DFT results

## C15 YbPt₂
DFT (r2SCAN) results
remark: doubtful: two programs disagree under PBEsol
density of states within about 0.2 eV of the Fermi level: 0.708 states/eV per atom

## Ni₂Ge (P6₃/mmc), uniaxial strain ∥ [11-20]: +1.6%
DFT-PBEsol results
calculated band gap: 0.00 eV

## Li₂HgGeS₃Se (Cm)
hybrid DFT (HSE06) results
lattice constant a: 7.978 Å
lattice constant b: 7.892 Å
lattice constant c: 6.851 Å
density: 4.351 g/cm³
mean distance to the nearest neighbour: 2.329 Å

## LaMgGa (P63/mmc)
DFT (r2SCAN) results
volume: 26.0 Å³/atom
experiment: LaMgGa (P-62m): volume 25.56 Å³/atom (diffraction)

## PuSi2 (P6/mmm)
DFT (LDA) results
remark: not the ground state
volume: 17.3 Å³/atom
experiment: PuSi2 (I41/amd): volume 17.99 Å³/atom (diffraction)

## CaIn₂SiO₆ (Cc), under an applied pressure of 8 GPa
DFT (r2SCAN) results
longest distance from O to its first shell of neighbours: 2.440 Å
change in volume: -6.838 %

## HfAl₃C₃Si (R3m)
DFT (r2SCAN) results
volume: 12.2 Å³/atom

## Ti₂VAu (P4₂/mmc)
PET-OMat-S (machine-learned potential) results
elastic constant C44: 65.57 GPa
Poisson's ratio (Hill average): 0.284
longitudinal speed of sound in a polycrystal: 5.231 km/s
transverse speed of sound in a polycrystal: 2.872 km/s
elastic Debye temperature: 378.9 K

## ordered Ag₂CdSi₀.₅Ge₀.₅S₄ (Pm), +2% (001) biaxial strain
SevenNet-0 (machine-learned potential) results
volume: 23.7 Å³/atom

## Rb₃AlF₆ (I4/m)
DFT-PBEsol results
remark: doubtful
hole mass (harmonic mean over directions): 7.578 m_e

## Sc₂TeN (P4/mmm)
rSCAN results
volume: 19.0 Å³/atom

## RbAgHgS₂ (I-4m2)
PET-OMAD-S (machine-learned potential) results
volume: 24.2 Å³/atom

## Rb2NaLaF6 (I4/m)
PET-MAD-S 1.6 (machine-learned potential) results
remark: without LO-TO splitting
highest zone-center phonon frequency: 451 cm-1

## Ag₃P₁₁ (Cm)
DFT-PBEsol results
volume: 19.8 Å³/atom
experiment: volume 20.31 Å³/atom (diffraction)

## PbH₂S₂ (P-3m1)
r2SCAN+rVV10 results
density: 4.374 g/cm³
mean distance to the nearest neighbour: 1.675 Å
lattice constant a: 4.614 Å
lattice constant c: 5.630 Å
mean distance from the Pb site to its 6 nearest neighbours: 2.985 Å

## MoNbGe₂ (P-6m2), under an applied pressure of 5 GPa
DFT-PBEsol results
lattice constant a: 3.823 Å
lattice constant c: 5.258 Å
density: 8.337 g/cm³
mean distance to the nearest neighbour: 2.548 Å
mean distance from the Mo site to its 6 nearest neighbours: 2.543 Å